Calculated properties

## TaW3S7Se (P3m1)
GFN1-xTB (tight binding) results
remark: without LO-TO splitting
highest phonon wavenumber at q = 0 (without LO–TO splitting): 446 1/cm

## monoclinic Ti₂SiGe (C2/m, monoclinic)
DFT-PBEsol results
density of electronic states g(E) within roughly 0.2 eV on either side of the Fermi level: 0.523 states/eV per atom

## rhombohedral Sn₂S₃Te (R3̄m, rhombohedral), uniaxial strain ε = +2% along [112̄0]
DFT-PBEsol results
remark: doubtful: the gap is so narrow that the bands may be crossed or inverted
computed min. direct gap: 0.026 eV

## rhombohedral HfZrTiSe₆ (R3, rhombohedral)
DFT (LDA) results
atomic volume: 22.4 Å³/atom

## monoclinic LiAsSe₂ (Cc, monoclinic)
HSE06@PBE results
computed min. direct gap: 1.202 eV
measured: band gap 1.11 eV (powder)

## wurtzite-derived zinc silicon nitride, pressurized to 15 GPa
DFT (r2SCAN) results
remark: doubtful
hole effective mass (harmonic mean over directions): 1.194 m0

## orthorhombic hafnium germanate (Cmmm, orthorhombic)
DFT-PBEsol results
conduction-band effective mass: 0.34 m0

## trigonal PtSnV₂Se₈ (P3m1, trigonal)
rev-vdW-DF2 results
atomic volume: 22.1 Å³/atom

## KCdI3 (Pm-3m), at 6 GPa
CHGNet 0.3.0 (machine-learned potential) results
remark: without LO-TO splitting
highest phonon wavenumber at q = 0 (without LO–TO splitting): 156 1/cm

## tetragonal SbAlO₃ (P4mm, tetragonal)
rev-vdW-DF2 results
a: 3.590 Å
c-axis lattice parameter: 4.476 Å
D_calc: 5.663 g/cm3
mean NN distance: 1.912 Å
minimum first-shell coordination distance d_min of O: 1.767 Å
distance from oxygen to the furthest atom in its first coordination sphere: 1.886 Å

## orthorhombic In₂Al₂P₃As (Pmm2, orthorhombic)
PET-MAD-S 1.6 (machine-learned potential) results
formation energy per atom: -0.52 eV atom⁻¹

## AlGaO3 (R-3), -3% biaxial strain in the (0001) plane
DFT (LDA) results
conduction-band effective mass: 0.36 m0

## TiSi (P4/nmm)
DFT-PBEsol results
remark: doubtful
Fermi velocity averaged over the Fermi surface: 2.665 10⁵ m/s

## ScGe2SbSe5 (P3m1)
GLLB-SC results
hole effective mass (harmonic mean over directions): 0.775 m0

## monoclinic BiSbTe₃ (Cc, monoclinic), pressurized to 0.5 GPa
DFT-PBE results
distance from bismuth to the furthest atom in its first coordination sphere: 3.681 Å
volume change: -2.946 %

## tetragonal Zr₂Ge₂PF (P4mm, tetragonal)
DFT-PBE results
computed band gap E_g: 0.00 eV

## germanium monoselenide, isolated sheet, +1.6% uniaxial strain along the shortest lattice vector
SevenNet-0 (machine-learned potential) results
strain energy: 0.500 meV/atom
in-plane uniaxial stress (+ tensile, − compressive): 0.250 N/m

## orthorhombic FeIrNi₂ (Pmm2, orthorhombic), pressurized to 3 GPa
DFT-PBE results
magnetization M: 1.09 μ_B/atom

## hexagonal LiNiGa (P6̄2m, hexagonal)
DFT (LDA) results
D_calc: 6.340 g/cm3
mean NN distance: 2.457 Å
a: 6.928 Å
c-axis lattice parameter: 2.558 Å
mean distance between the lithium site and the 13 closest atoms: 2.599 Å

## tetragonal CoGe₃ (P4₂/mnm, tetragonal)
DFT-PBE results
D_calc: 6.616 g/cm3
mean NN distance: 2.325 Å
a: 6.603 Å
c-axis lattice parameter: 6.374 Å
mean radius of the first coordination shell around the germanium site: 2.695 Å

## orthorhombic Na₂Re₂NiO₇ (Cmcm, orthorhombic)
PBE+U results
formation energy per atom: -1.73 eV atom⁻¹

## Ti2SnO6 (C2)
DFT-PBEsol results
computed min. direct gap: 3.616 eV

## YPSe2Te2 (P-6m2)
PBE+D3(BJ) results
atomic volume: 26.2 Å³/atom

## Tl2SbBi (P4/mmm), at 6 GPa
PBE+D3(BJ) results
atomic volume: 26.5 Å³/atom